compound & space group & case & measured & theory & remark & result \\
\hline
ZnSnBr6 & R3, #146 & two-dimensional structure, thickness of 2 layers & - & PBE+D3(BJ) & - & E_vac − E_VBM 7.1 eV \\
wurtzite gallium mononitride (10-10) surface & P63mc, #186 & 8.3 Å slab & electron affinity 4.06 eV ((10-10) face, scanning tunnelling spectroscopy in vacuum) & PBEsol & - & CBM depth below vacuum 4.1 eV \\
wurtzite gallium monophosphide & - & - & GaP (F-43m): volume 20.24 Å³/atom (diffraction) & PBE & - & cell volume per atom 21 A^3/atom \\
ordered Mg0.5Zn1.5Sn0.5Si0.5O4 & R3m, #160 & - & - & r2SCAN & - & static dielectric constant κ 13 \\
ordered SnS1.5Te0.5 & P3m1, #156 & neutral sulfur vacancy (site 2 of 3), 24 atoms per supercell, pure elements as reference & - & PBE+D3(BJ) & - & formation enthalpy 1.3 eV \\
GaIn2P2As & Cm, #8 & - & - & PBE0@PBE & - & calculated Eg 1.7 eV \\
PbCdSSe (11-20) surface & R3m, #160 & 10.6 Å slab & - & rev-vdW-DF2 & - & CBM depth below vacuum 3.8 eV \\
Ag4WO4 & I4/mmm & - & - & PBEsol & - & average electron effective mass 0.29 m₀ \\
Ba3Al2Si2 & - & (010) film, about 10 Å thick & - & optB86b-vdW & - & near-Fermi-level density of states (DOS, window half-width ≈ 0.2 eV) 0.738 states/eV per atom \\
IrO2 & P42/mnm & (110) surface, 9.5 Å film & - & PBEsol & - & ⟨dNN⟩ 1.950 angstrom; extent of the slab's atomic coordinates along the surface normal 8.710 angstrom; separation of the closest pair of atoms 1.920 angstrom \\
Hf4CN3 & Pm-3m, #221 & titanium substituting for hafnium (next to 6 N), site fraction 1/16 & - & r2SCAN & - & ΔE_sub 0.3 eV \\
10H-lead diiodide & - & two-dimensional structure, thickness of 2 layers & PbI2 (R-3m): band gap 2.8 eV (film, 2 layers, scanning tunnelling spectroscopy) & r²SCAN+D3(BJ) & - & calculated lowest direct band-gap energy E_dir 2.894 eV \\
HfSiO4 & Cmmm & - & HfSiO4 (hafnon, I41/amd): density 6.976 g/cm³ (X-ray) & LDA & - & unit cell dimension a 6.294 angstrom; lattice parameter b 6.456 angstrom; unit-cell edge length c 2.927 angstrom; theoretical density 7.555 g/cm^3; ⟨dNN⟩ 1.836 angstrom; separation of the closest pair of atoms 1.756 angstrom \\
ordered LaBr2.5Cl0.5 & Pm, #6 & - & - & PBE & doubtful & hole effective mass mh* harmonically averaged over directions 0.892 m₀ \\
ordered HfS0.75Se1.25 & Cm, #8 & - & - & MACE-MPA-0+D3(BJ) (machine-learned potential) & - & cell volume per atom 23 A^3/atom \\
SrBiS2F & P4/nmm & sheet, 2 layers & SrBiS2F (P4/nmm): optical gap 1.07 eV (at an unstated temperature, by optical absorption, on a powder) & r²SCAN+D3(BJ) & doubtful: the k-points may have missed a band edge, or a crossing of bands & calculated lowest direct band-gap energy E_dir 0.946 eV \\
Ni4AgCuSn2 & P4/mmm & - & - & LDA & - & bulk modulus 182 GPa \\
SnSi4C3Ge2 & I-4m2, #119 & - & - & PET-OMat-S (machine-learned potential) & - & frequency of the lowest Γ-point optical mode (negative values denote imaginary frequencies) 90.03 cm^-1 \\
Janus SnSSe & P3m1, #156 & two-dimensional structure, thickness of 2 layers & - & r²SCAN+D3(BJ) & doubtful & CBM depth below vacuum 5.5 eV \\
WC-type niobium(III) nitride & - & neutral native nitrogen interstitial, 36-site supercell & - & PBEsol & - & near-Fermi-level density of states (DOS, window half-width ≈ 0.4 eV) 0.182 states/eV per atom \\
Li3Ga2AlO6 (010) surface & C2/m, #12 & 13.0 Å slab & - & PBEsol & - & CBM depth below vacuum 3.0 eV \\
ZrNi2 & Fd-3m & Ti substituting for Zr, 12.5% Ti & - & PBEsol & - & unit cell dimension a 6.843 angstrom; ⟨d⟩ from the doped site to its 16 NNs 2.835 angstrom; change in average atomic volume -1.274 % \\
ordered HfSi0.5Ge1.5N4 & Cm, #8 & - & - & PBE & doubtful: it includes the strain energy of another functional's geometry & mixing energy relative to HfGe2N4 and HfSi2N4 in the R3m structure -0.512 meV per atom \\
LaLuAl2O6 & Imm2 & - & - & PBE & doubtful: it includes the strain energy of another functional's geometry & formation energy per atom -3.2 eV atom⁻¹ \\